Calculated properties

TASK gives the point defect Ir_{Pt} (next to 2 Ga and 10 Pt) in GaPt8 (I4/mmm, tetragonal) (1 of 24 replaced) a density of states within about 0.4 eV of the Fermi level of 0.883 states/eV per atom.

rev-vdW-DF2 predicts that the point defect Hf_{Pt} in 1T-PtS2 (P-3m1, trigonal) (1 of 9 replaced) has a substitution energy of -2.9 eV.

MACE-MPA-0 (machine-learned potential) gives Mg2Ca6O (Fm-3m, cubic) a shear modulus (Hill average) of 12.70 GPa, a Young's modulus (Hill average) of 33.05 GPa, an elastic constant C11 of 34.56 GPa, an elastic constant C12 of 24.27 GPa, an elastic constant C44 of 22.87 GPa and a Poisson's ratio (Hill average) of 0.301.

r2SCAN predicts that the point defect Cu_{Pd} in InPd4Sr (F-43m, cubic) (1 of 16 replaced) has a substitution energy of 0.3 eV.

HSE06 predicts that Pt8Hf(1 0 0) surface (I4/mmm, tetragonal) (4.2 Å thick film) has a calculated band gap of 0.0 eV.

vdW-DF-cx gives Mo4V (R-3m, rhombohedral) a density of states within about 0.2 eV of the Fermi level of 0.531 states/eV per atom.

rMS-RPBEl gives Rh4MoZr5(1 1 0) surface (P4/mmm, tetragonal) (9.3 Å thick film) (remark: doubtful) a density of states within about 0.2 eV of the Fermi level of 0.752 states/eV per atom.

MS-PBEl predicts that the neutral point defect V_{Co} in CoTeS2 (R-3m, rhombohedral) (pure-element reservoirs, 28-atom supercell) (remark: doubtful: it includes the strain energy of another functional's geometry) has a defect formation energy of 2.0 eV.

PBEsol predicts that a neutral Te vacancy (site 7 of 7) in MgCd5ZnTe7 (R3m) (42-atom cell, from the pure elements) has a defect formation energy of 2.5 eV.

PBEsol predicts that the neutral point defect Mo_{Zr} (12-fold site) in In3MoZr4 (P4/mmm, tetragonal) (pure-element reservoirs, 32-atom supercell) has a defect formation energy of 2.0 eV.

r2SCAN predicts that the neutral point defect H_{i} in RuLiF6 (P312, trigonal) (pure-element reservoirs, 24-atom supercell) has a defect formation energy of -0.6 eV.

N12 gives the point defect C_{Ge} in GeSi5 (P2, monoclinic) (1 of 8 replaced) (remark: doubtful: it includes the strain energy of another functional's geometry) a substitution energy of 1.2 eV.

r²SCAN+rVV10 predicts that TiWZrHfTe8 (C2, monoclinic) has a volume of 28 Å³ per atom.

PET-OMAD-S (machine-learned potential) gives the point defect Se_{Te} (4-fold site) in Zr4BTe4 (C2/m, monoclinic) (1 of 12 replaced) a substitution energy of -0.8 eV.

Measurements on undoped Ca3SiO (Imma) find a band gap of 0.87 eV (powder, diffuse reflectance). PBEsol gives the point defect H_{O} in Ca3SiO (Imma, orthorhombic) (1 of 6 replaced) a calculated widest gap near the Fermi level of 0.207 eV and a calculated gap between filled and empty levels of 0.000 eV.

MACE-MPA-0 (machine-learned potential) gives PdHf4 (I4/mmm, tetragonal) an elastic constant C44 of 61.09 GPa, a Poisson's ratio (Hill average) of 0.343, a longitudinal speed of sound in a polycrystal of 3.688 km/s, a transverse speed of sound in a polycrystal of 1.805 km/s and an elastic Debye temperature of 220.1 K.